- WIr2 (Pnma, no. 62): r2SCAN formation energy -0.37 eV/atom
- W2Te3Se (P63/mmc, no. 194): r²SCAN+rVV10 formation energy -0.20 eV/atom
- ReIr3 (P63/mmc, no. 194): r2SCAN formation energy -0.15 eV/atom
- fluorite-type PtAl2 (Fm-3m, no. 225): r2SCAN formation energy -0.97 eV/atom; vs experiment: formation enthalpy = -252 kJ/mol (quoted from the de Boer and Pretorius compilations)
- Th2SiC (R-3m, no. 166): r²SCAN+rVV10 formation energy -0.46 eV/atom
- CaY2Ir2GeSi2 (Cmcm, no. 63): r2SCAN formation energy -1.01 eV/atom
- Cu(NO3)2 (P21/c): r²SCAN+rVV10 formation energy -0.39 eV/atom; vs experiment: Cu(NO3)2 (phase not stated): formation enthalpy = -302.9 kJ/mol, or -0.3488 eV/atom (298 K)
- K5As4 (P-1, no. 2): r²SCAN+rVV10 formation energy -0.49 eV/atom; vs experiment: K5As4 (C2/m): formation enthalpy = -452.7 kJ/mol, or -0.5213 eV/atom (298 K)
- Pt2CuAl (I4/mmm): r2SCAN formation energy -0.76 eV/atom
- CaCd3(OH)S3Cl (Pmc21, no. 26): HSE06+D3 formation energy -1.32 eV/atom
- NiCoO2 (R-3m, no. 166): r²SCAN+U formation energy -1.23 eV/atom
- Ca3Pt2 (P4/mbm): PBEsol formation energy -0.76 eV/atom
- Sr3AlHO4 (I4/mcm, no. 140): r²SCAN+rVV10 formation energy -2.82 eV/atom
- RbAgZrTe2S (P21/m, no. 11): r2SCAN formation energy -1.16 eV/atom
- ReGe2 (Pnma, no. 62): r2SCAN formation energy 0.15 eV/atom; vs experiment: ReGe2 (phase not stated): formation enthalpy = -0.0289 eV/atom (vapor-tension measurements)
- Al3SbTe2Se (Pca21): r²SCAN+rVV10 formation energy -0.53 eV/atom